Computed values

We ran EAM (force field) on tetragonal Al₄Cu₁₅ in P4/mmm, tetragonal ((001)-plane biaxial strain: +4.5%, cell clamped out of plane) and found that its strain energy Es is 42.30 meV atom⁻¹ and its average in-plane normal stress (+ tensile, − compressive) is 11.46 GPa. We ran PBEsol on beta-FeSO₄ (+2% uniaxial deformation along [001]) and found that its volume is 11.7 Å3/atom. In experiments on unstrained FeSO4 (Pnma), the volume is 11.81 Å³/atom (293 K, diffraction). When Ge3Si in P3m1 (+2.4% biaxial strain in the (0001) plane) is calculated with PBEsol (remark: doubtful), the strain energy Es is 13.29 meV atom⁻¹. When LiTaF3 in P63/mmc (-0.8% uniaxial strain along [1-100]) is calculated with PBEsol, the average lateral strain is 0.372 %. We ran PBE on rhombohedral TlDySeTe in R3m, rhombohedral and found that its density is 7.358 g/cm3, its average nearest-neighbor distance is 3.080 Å, its cell length a is 4.326 Å, its c is 23.95 Å and its mean Dy-site bond distance (CN = 6) is 3.015 Å. We ran rVV10 on tetragonal CuSnO₂ in P4mm, tetragonal (remark: doubtful) and found that its c is 4.158 Å. We ran MACE-MPA-0 (machine-learned potential) on rhombohedral InAgS₂ in R-3m, rhombohedral and found that its volume is 20.5 Å3/atom. When it is measured, the volume is 19.76 Å³/atom (diffraction). When trigonal HgMgSe₂ in P3m1, trigonal (-2.25% uniaxial deformation along [1-100]) is calculated with PBEsol, the volume is 27.4 Å3/atom. When alpha-Ga (-1.6% uniaxial deformation along [010]) is calculated with PBEsol, the volume is 19.3 Å3/atom. Experimentally, unstrained Ga (Cmce) has a volume of 19.47 Å³/atom (diffraction). When half-Heusler PtTiGe is calculated with PBE+SOC, the electron band mass is 0.53 m_0. We ran LDA on tetragonal RuHfSn₂O₆ in I4/m, tetragonal and found that its average DOS within approximately ±0.2 eV of the Fermi level is 0.452 states/eV per atom, its spin polarization near the Fermi level is -33.21 % and its largest on-site spin moment is 1.068 μ_B. We ran PBE+D3(BJ) on VPtTe4 in P2/m (-3% biaxial strain in the (001) plane) and found that its cell length a is 5.478 Å, its unit cell dimension b is 3.720 Å, its c is 7.080 Å, its density is 8.716 g/cm3, its average nearest-neighbor distance is 2.684 Å and its smallest first-neighbour distance of tellurium is 2.670 Å.